DFT results

alpha-argentic fluoride, ultrathin sheet, 2 layers by PBE+D3(BJ) => density of states N(E) averaged over approximately E_F ± 0.2 eV 0.626 states/eV per atom
Y2CN3Br (Cmmm), O substituting for N (next to 4 Y), 1 in 12 by PBEsol (remark: doubtful: it includes the strain energy of another functional's geometry) => substitution energy E_sub -2.4 eV
low cristobalite (silicon(IV) oxide) by LDA => V/N 14 A^3/atom [experiment: volume = 14.40 Å³/atom (338 K, diffraction)]
monoclinic Mo3S5Se (Cm, monoclinic) by PBE+D3(BJ) => lattice parameter a 12.25 Å, b lattice parameter 3.174 Å, unit-cell parameter c 9.514 Å, ρ 5.527 g/cm^3, mean NN distance 2.410 Å, interaxial angle β in the conventional cell 121.1 degrees
orthorhombic Ni2CoSi6 (Immm, orthorhombic) by LDA => density of states N(E) averaged over approximately E_F ± 0.4 eV 0.194 states/eV per atom
CuCr2Se4 (Fd-3m) by PBE => V/N 20 A^3/atom [experiment: volume = 19.72 Å³/atom (293 K, diffraction)]
cubic NiNbSi (F-43m, cubic), (110) surface plane, 9.8 Å film by MACE-MPA-0 (machine-learned potential) => surface formation energy 2.1 J/m²
Al2SeS (P63mc), sheet, 2 layers by PBE+D3(BJ) => effective mass of electrons 0.51 mₑ
tetragonal Al2NiCo (P4/mmm, tetragonal) by PBE => lattice parameter a 2.892 Å, unit-cell parameter c 5.690 Å, ρ 5.987 g/cm^3, mean NN distance 2.484 Å, minimum interatomic distance 2.477 Å
orthorhombic SnAg2BaS4 (I222, orthorhombic), (010) surface plane, 10.7 Å film by PBEsol => surface formation energy 0.3 J/m²
tetragonal Pd2CaGe2 (I4/mmm, tetragonal) by optB88-vdW => density of states N(E) averaged over approximately E_F ± 0.4 eV 0.514 states/eV per atom
tetragonal Al9WTi2 (P4/mmm, tetragonal), gallium replacing aluminum (site 3 of 4), 1 in 18 by PET-MAD-S 1.6 (machine-learned potential) => substitution energy E_sub 0.0 eV
orthorhombic stannous sulfide (Pnma, orthorhombic) by PET-OMat-S (machine-learned potential) => V/N 26 A^3/atom [experiment: volume = 24.54 Å³/atom (diffraction)]
orthorhombic ScGdSi2 (Amm2, orthorhombic), (010) surface plane, 8.3 Å film by PBE => surface formation energy 1.6 J/m²
monoclinic ordered Sn0.5Ge0.5Se2 (P2/m, monoclinic), ultrathin sheet, 2 layers by PBE+D3(BJ) => cleavage energy 0.4 J/m²
cubic WNiSrBaO6 (F-43m, cubic) by PBEsol+U => total magnetic moment per atom 0.2 μ_B/atom
BiSb3Se2Te3S, ultrathin sheet by PBEsol => computed E_gap 0.5 eV
monoclinic AlNO4 (P2_1, monoclinic) by PBEsol => lattice parameter a 4.441 Å, b lattice parameter 7.621 Å, unit-cell parameter c 4.504 Å, ρ 2.618 g/cm^3, mean NN distance 1.431 Å, interaxial angle β in the conventional cell 119.1 degrees
tetragonal MnNaP (P4/nmm, tetragonal), neutral lithium at an interstitial site, 24-atom cell by PBEsol => maximum host-atom displacement Δr_max 1.602 Å
hexagonal ZrSiC2 (P6_3mc, hexagonal), (10-10) surface plane, 8.6 Å film by PBE => ionisation energy 2.8 eV
orthorhombic GaIn2As3 (Imm2, orthorhombic) by PBE => V/N 28 A^3/atom
cubic molybdenum monocarbide (F-43m, cubic), (110) surface plane, 14.8 Å film by PBEsol => work function φ 5.0 eV [experiment: MoC (phase not stated): work function = 3.8 eV]
trigonal ordered W0.5Mo0.5Se2 (P-3m1, trigonal), chlorine replacing selenium (site 2 of 4), 1 in 24 by PBE+D3(BJ) => lattice parameter a 3.274 Å, unit-cell parameter c 25.46 Å, mean dopant–neighbour distance over the 3 closest atoms 2.489 Å, change in cell volume per atom -0.516 %
trigonal mercury(II) telluride (P3_221, trigonal) by PBE => lattice parameter a 4.693 Å, unit-cell parameter c 10.40 Å, ρ 8.243 g/cm^3, mean NN distance 2.753 Å, minimum interatomic distance 2.753 Å [experiment: HgTe (zincblende, F-43m): density = 8.21 g/cm³]
monoclinic ordered Sb2S1.5Te1.5 (Cm, monoclinic), ultrathin sheet, 1 layer by LDA => hole eff. mass (directional harmonic avg.) 0.372 mₑ
monoclinic MoFeSi2 (P2_1, monoclinic), (001) surface plane, 9.4 Å film by PBEsol => density of states N(E) averaged over approximately E_F ± 0.2 eV 0.932 states/eV per atom, spin polarisation of the electronic states near the Fermi level -11.84 %, largest local magnetic moment (spin contribution) 1.380 μ_B
HfO2 (P42/nmc), (100) surface, 3.6 Å film by PBE => ionisation energy 6.0 eV
hexagonal hafnium(IV) sulfide (P6_3/mmc, hexagonal), ultrathin sheet, 2 layers by rVV10 => cleavage energy 0.4 J/m²
bcc indium metal, (001) surface plane, 11.5 Å film by PBE => density of states N(E) averaged over approximately E_F ± 0.2 eV 0.543 states/eV per atom
tetragonal Al4CuPt (I422, tetragonal), neutral antisite copper on the aluminum sublattice, 24-atom cell, from the pure elements by PET-OMAD-S (machine-learned potential) => E_f 0.6 eV
orthorhombic ordered PbS0.8Se0.2 (Immm, orthorhombic), (010) surface plane, 11.9 Å film by revTPSS => ionisation energy 4.4 eV
monoclinic Cd4SeSTe2 (Pm, monoclinic) by PET-MAD-S 1.6 (machine-learned potential) => excess enthalpy over a mechanical mixture of P3m1 Cd2STe and P3m1 Cd2SeTe 0.162 meV/atom